Calculated properties

Experiment gives NiFe (P4/mmm) a volume of 11.49 Å³/atom (diffraction). According to GGA-PBE, NiFe (space group Cm) has an average volume per atom of 11 Å³/atom. At the GGA-PBEsol level, CsTlTiF6 (space group P3m1) (-2% [11-20] uniaxial strain) shows an average volume per atom of 18 Å³/atom. At the SevenNet-0 (machine-learned potential) level, Zn3SeTe2 (space group P3m1) ((0001)-plane biaxial strain: +2%) shows an average volume per atom of 28 Å³/atom. Experimentally, AgTaO3 (R3c) has a volume of 12.10 Å³/atom (diffraction). At the MACE-MPA-0 (machine-learned potential) level, AgTaO3 (space group Cmcm) (remark: doubtful: it relaxed to a cell whose proportions differ from the given one's by over 8%) shows an average volume per atom of 18 Å³/atom. When unstrained ZrN (Fm-3m) is measured, the volume is 11.99 Å³/atom (diffraction). At the rev-vdW-DF2 level, ZrN (space group P63/mmc) (-1% uniaxial strain along [0001]) shows an average volume per atom of 12 Å³/atom. In experiments on TiTe2 (P-3m1), the volume is 26.76 Å³/atom (diffraction). At the LDA level, 1T-TiTe2 (space group P-3m1) shows an average volume per atom of 25 Å³/atom. At the rSCAN level, Ba2ScTaO6 (space group P4/mmm) (+1% uniaxial strain along [100]) shows an average volume per atom of 14 Å³/atom. Experiment gives Ta2O5 (Pmmm) at ambient pressure a volume of 12.73 Å³/atom (diffraction). According to GGA-PBEsol, Ta2O5 (space group I4/mmm) (under an applied pressure of 20 GPa) has an average volume per atom of 16 Å³/atom.